DFT results

With DFT-LDA, we obtain for SrSiS2F2 (space group Pmn21, #31) (remark: doubtful) a hole eff. mass (directional harmonic avg.) of 4.904 m_e.
With PBE+D3(BJ), we obtain for ordered SnS0.75Se1.25 (space group Cm, #8) (biaxial ε_∥ = +1%, (100) plane) (remark: doubtful) an effective mass of electrons of 0.29 m_e.
With DFT (PBE), we obtain for In2GaAl3N6 (space group P3m1, #156) (10 GPa) a hole eff. mass (directional harmonic avg.) of 0.694 m_e.
Calculations on w-boron nitride (biaxial ε_∥ = -2%, (11-20) plane) with DFT (PBEsol) (remark: without LO-TO splitting) yield a top zone-centre optical mode of 1148 cm⁻¹. Experimentally, unstrained BN (hexagonal, AA' stacking, P63/mmc) has a highest zone-centre phonon of 1367 cm⁻¹ (infrared spectroscopy).
Calculations on boron carbide (B13C2) (+1.5% (10-10) biaxial strain, out-of-plane dimension fixed) with r2SCAN meta-GGA yield a computed band gap of 0.00 eV.
With DFT (PBE), we obtain for ZnMn2Te4 (space group Fd-3m, #227) (+1.5% (111) biaxial strain, out-of-plane dimension fixed) a mean distance to the closest neighbouring atom of 2.727 angstrom, a min. Zn–1NN distance of 2.693 angstrom and a maximum distance from Zn to its first-shell neighbors of 2.702 angstrom.
With PW91, we obtain for RbFe2Bi2 (space group I4/mmm) (spins alternating (001) planes) (remark: doubtful: it includes the strain energy of another functional's geometry) an energy difference E − E(FM start) of 6.36 meV per Fe atom.
Calculations on ordered Sn0.5Ge0.25Si0.25O2 (space group P2/m, #10) (biaxial ε_∥ = -2%, (001) plane) with DFT (PBEsol) yield a strain energy per atom of 8.563 meV/atom and an average in-plane stress (tensile positive) of -6.369 GPa.
Calculations on PbSrTiZrO6 (space group F-43m) with r2SCAN meta-GGA (remark: doubtful) yield an effective mass of electrons of 0.70 m_e.
With MS2, we obtain for ordered Sn0.5Ge0.5O2 (space group F-43m, #216) (remark: doubtful) a hole eff. mass (directional harmonic avg.) of 2.685 m_e.
With DFT (PBEsol), we obtain for Li2CaGeO4 (space group I-42m) (-0.5% biaxial strain in the (001) plane) a static relative permittivity of 9.8.
With r2SCAN meta-GGA, we obtain for Ga5AlAs6 (space group Cm) (-1% biaxial strain in the (001) plane) a volume per atom of 22.5 A^3/atom.
With DFT (PBEsol), we obtain for BaPbNb2O6 (space group P4mm, #99) a volume per atom of 13.4 A^3/atom.
With DFT (PBEsol), we obtain for W2MoO9 (space group Cmmm, #65) (+2% strain applied along the [010] axis) a strain energy per atom of 6.185 meV/atom and a stress along the uniaxial loading direction (positive for tension) of 6.864 GPa.
With PBE+D3(BJ), we obtain for B2NP (space group Pmm2, #25) a volume per atom of 12.0 A^3/atom.
With DFT-LDA, we obtain for InB3N2As2 (space group P3m1, #156) (at the lattice parameters of GaB3N2As2) a computed band gap of 0.00 eV.
With MACE-MPA-0 (machine-learned potential), we obtain for RuCu2Al (space group P4/mmm, #123) a lowest optical phonon frequency at Γ (imaginary shown as negative) of 150.2 cm⁻¹.
Calculations on MoSSe (space group P-6m2, #187) (1 GPa) with GFN1-xTB (tight binding) (remark: doubtful: it relaxed to a cell whose proportions differ from the given one's by over 8%) yield a lowest optical phonon frequency at Γ (imaginary shown as negative) of 21.34 cm⁻¹.
Calculations on TaSnSe4 (space group P-3m1, #164) (biaxial ε_∥ = -1.5%, (0001) plane) with PBE+D3(BJ) yield an electronic DOS in a window of about ±0.2 eV centered on the Fermi energy of 0.315 states/eV per atom, a strain energy per atom of 4.715 meV/atom and an average in-plane stress (tensile positive) of -2.243 GPa.
With DFT-LDA, we obtain for In3PAs2 (space group Imm2) a formation energy of -0.21 eV per atom.
With PET-OMAD-S (machine-learned potential), we obtain for titanium(III) phosphate (TiPO4) (space group Cmcm, #63) (biaxial ε_∥ = -0.5%, (010) plane) a strain energy per atom of 0.448 meV/atom and an average in-plane stress (tensile positive) of -1.331 GPa.
With MACE-MPA-0 (machine-learned potential), we obtain for ordered CoGe0.25Si0.75 (space group R3, #146) (-3.6% (10-10) biaxial strain, out-of-plane dimension fixed) a strain energy per atom of 57.99 meV/atom and an average in-plane stress (tensile positive) of -25.63 GPa.
Calculations on TiHfCN (space group Pm, #6) (+1.6% strain applied along the [001] axis) with r2SCAN meta-GGA yield an electronic DOS in a window of about ±0.4 eV centered on the Fermi energy of 0.291 states/eV per atom, a strain energy per atom of 3.811 meV/atom and a stress along the uniaxial loading direction (positive for tension) of 7.065 GPa.
With r2SCAN meta-GGA, we obtain for Ga7Te10 (space group R32, #155) (-2.4% strain applied along the [1-100] axis) a volume per atom of 32.1 A^3/atom. Measurements on unstrained Ga7Te10 (R32) find a volume of 31.10 Å³/atom (diffraction).